{"compound": "tetragonal sodium aluminum hexafluoride (Na₃AlF₆)", "space_group": "I4/mmm, #139", "measured": "Na3AlF6 (P21/c): volume 11.72 Å³/atom (diffraction)", "method": "r²SCAN", "volume per atom [Å^3/atom]": 14}
{"compound": "half-Heusler YNiBi", "system": "-1% (001) biaxial strain", "method": "optB88-vdW", "volume per atom [Å^3/atom]": 22}
{"compound": "cubic In3 U1", "space_group": "Pm3̄m, #221", "measured": "volume 24.35 Å³/atom (diffraction)", "method": "TM", "remark": "not the ground state", "volume per atom [Å^3/atom]": 24}
{"compound": "orthorhombic Ge1 Ta1", "space_group": "Cmmm, #65", "method": "PET-MAD-S 1.6 (machine-learned potential)", "volume per atom [Å^3/atom]": 19}
{"compound": "monoclinic Bi1 La1 Na2 Se4", "space_group": "P2/m, #10", "method": "HSE", "volume per atom [Å^3/atom]": 28}
{"compound": "GdSiO", "space_group": "R-3m", "method": "r²SCAN", "volume per atom [Å^3/atom]": 18}
{"compound": "orthorhombic B4 Fe4 La2 Rh1", "space_group": "Fmmm, #69", "method": "MACE-MPA-0 (machine-learned potential)", "volume per atom [Å^3/atom]": 13}
{"compound": "Ta3Sn", "space_group": "Pm-3n", "system": "at 4 GPa", "measured": "Ta3Sn (Pm-3n) at ambient pressure: volume 18.36 Å³/atom (diffraction)", "method": "r²SCAN", "volume per atom [Å^3/atom]": 18}